Simulation summary

* Zr7Co6 (R-3m): r²SCAN atomic volume 16.1 Å³/atom
* TeMoO6 (Amm2): rev-vdW-DF2 (remark: doubtful) density of states N(E) averaged over approximately E_F ± 0.2 eV 0.127 states/eV per atom
* AlGa3P4 (Amm2): LDA hole eff. mass (directional harmonic avg.) 0.233 m0
* MoN7W6 (P-6m2), +3% (11-20) biaxial strain, out-of-plane dimension fixed: GGA-PBEsol density of states N(E) averaged over approximately E_F ± 0.4 eV 0.559 states/eV per atom, mean in-plane stress σ_∥ (positive = tensile) 24.36 GPa
* gallium phosphide (GaP), 2D sheet: LDA softest optical mode frequency at q = 0 (negative if unstable) -103.7 1/cm
* Co2RhRu (Cmmm), biaxial ε_∥ = +0.8%, (001) plane: PET-OMat-S (machine-learned potential) atomic volume 12.5 Å³/atom
* hafnium oxide (HfO2) (Pca2_1): HSE06@PBE calculated energy band gap 6.30 eV [measured: HfO2 (phase not stated): band gap 6.0 eV (gate dielectric)]
* rock-salt lead telluride (Fm-3m), biaxial ε_∥ = +0.5%, (001) plane: TASK calculated E_g^dir 1.602 eV [measured: unstrained PbTe (rocksalt, Fm-3m): smallest direct gap 0.32 eV (300 K)]
* BaCaMn2O6 (Fm-3m): PET-OMat-S (machine-learned potential) (remark: not the ground state) atomic volume 12.0 Å³/atom
* NiPtSi2 (Pmn2_1), +1.5% [010] uniaxial strain: GGA-PBEsol maximum first-shell bond length around nickel 2.827 Å, strain averaged over the two transverse directions -0.495 %
* Br2MnSe2Ti (Pmm2): rev-vdW-DF2 atomic volume 23.7 Å³/atom
* maslovite (BiPtTe), biaxial ε_∥ = +1%, (001) plane: SevenNet-0 (machine-learned potential) strain energy per atom 1.354 meV per atom, mean in-plane stress σ_∥ (positive = tensile) 0.842 GPa
* GeSeSnTe, 2D sheet: LDA (remark: doubtful) CBM depth below vacuum 3.52 eV
* NaAuCl2 (P3m1): MACE-MPA-0 (machine-learned potential) softest optical mode frequency at q = 0 (negative if unstable) 14.64 1/cm
* FeRh (Cmmm): LDA density of states N(E) averaged over approximately E_F ± 0.2 eV 1.393 states/eV per atom, average v_F 3.598 10⁵ m/s, electron spin polarization in an energy window around E_F -18.98 %, largest atomic spin magnetic moment 2.522 μB [measured: FeRh (CsCl type, Pm-3m): ordered moment 3.3 μB (for Fe, antiferromagnetic phase, neutron diffraction)]
* ramsdellite MnO2 (Pnma): PBE+U largest atomic spin magnetic moment 2.877 μB [measured: MnO2 (rutile, P42/mnm): ordered moment 2.34 μB (for Mn, neutron scattering)]
* WAs (I41md): GGA-PBE density of states N(E) averaged over approximately E_F ± 0.2 eV 0.624 states/eV per atom, average v_F 4.115 10⁵ m/s, G_VRH 79.68 GPa, VRH Young's modulus 211.3 GPa, second-order elastic constant C11 308.2 GPa, second-order elastic constant C12 176.5 GPa
* PdSi2Zr (P4/mmm): PET-OMat-S (machine-learned potential) atomic volume 15.9 Å³/atom
* ClFK2O4S2 (Pm), -3% axial strain along [100] at fixed cross-section: GGA-PBEsol avg. NN distance r_NN 1.884 Å, d_min(Cl–first shell) 2.503 Å, maximum first-shell bond length around chlorine 2.529 Å
* černýite (copper cadmium tin sulfide): r²SCAN calculated E_g^dir 0.314 eV [measured: optical gap 1.37 eV]
* CrHf2N4Ti (P2/m), +3% (100) biaxial strain, out-of-plane dimension fixed: GGA-PBE calculated energy band gap 0.00 eV
* cubic barium zirconate (Pm-3m): SevenNet-l3i5 (machine-learned potential) compression modulus 149 GPa
* PbVO3 (P4mm), +1.6% biaxial strain in the (110) plane: r²SCAN+rVV10 largest atomic spin magnetic moment 1.011 μB
* Al2LuO6Y (Imm2): r²SCAN G_VRH 109.8 GPa, VRH Young's modulus 280.2 GPa, Voigt-Reuss-Hill Poisson ratio ν_VRH 0.276, longitudinal sound velocity v_l (polycrystalline) 7.194 km/s, v_t (polycrystal) 4.000 km/s
* CdMgTe4Zn2 (Cm): PW91 average electron effective mass 0.10 m0
* Ge3N8Zr3 (C2), biaxial ε_∥ = +0.5%, (100) plane: GGA-PBEsol hole eff. mass (directional harmonic avg.) 0.932 m0, strain energy per atom 0.267 meV per atom, mean in-plane stress σ_∥ (positive = tensile) 0.768 GPa
* Hf2Se6Sn (Immm): SevenNet-0 (machine-learned potential) (remark: doubtful: it relaxed to a cell whose proportions differ from the given one's by over 8%) G_VRH 17.56 GPa, VRH Young's modulus 49.07 GPa
* MoO9Re2 (P4/mmm), biaxial ε_∥ = +1.5%, (110) plane: LDA unit-cell parameter a 3.760 Å, cell length c 11.44 Å, ρ 6.287 g/cm^3, avg. NN distance r_NN 1.880 Å, d_min(Mo–first shell) 1.880 Å, maximum first-shell bond length around molybdenum 1.941 Å
* STe5Zr3 (P3m1), biaxial ε_∥ = -1%, (0001) plane: PBE+D3(BJ) strain component in the direction normal to (0001) 0.710 %
* L12 TiAl3 (Pm-3m): GGA-PBEsol density of states N(E) averaged over approximately E_F ± 0.2 eV 0.583 states/eV per atom, G_VRH 74.34 GPa, VRH Young's modulus 182.8 GPa, second-order elastic constant C11 196.7 GPa, second-order elastic constant C12 70.78 GPa, second-order elastic constant C44 83.08 GPa [measured: TiAl3 (tI8, I4/mmm): shear modulus 93 GPa (polycrystal, average of single-crystal constants); TiAl3 (I4/mmm): Young's modulus 220 GPa (nanoindentation)]
* silicon (Si): HSE calculated E_g^dir 3.358 eV [measured: smallest direct gap 3.48 eV]
* HfSiO4 (Fmmm), -1.6% uniaxial strain along [010]: r²SCAN atomic volume 23.3 Å³/atom [measured: unstrained HfSiO4 (I41/amd): volume 10.73 Å³/atom (diffraction)]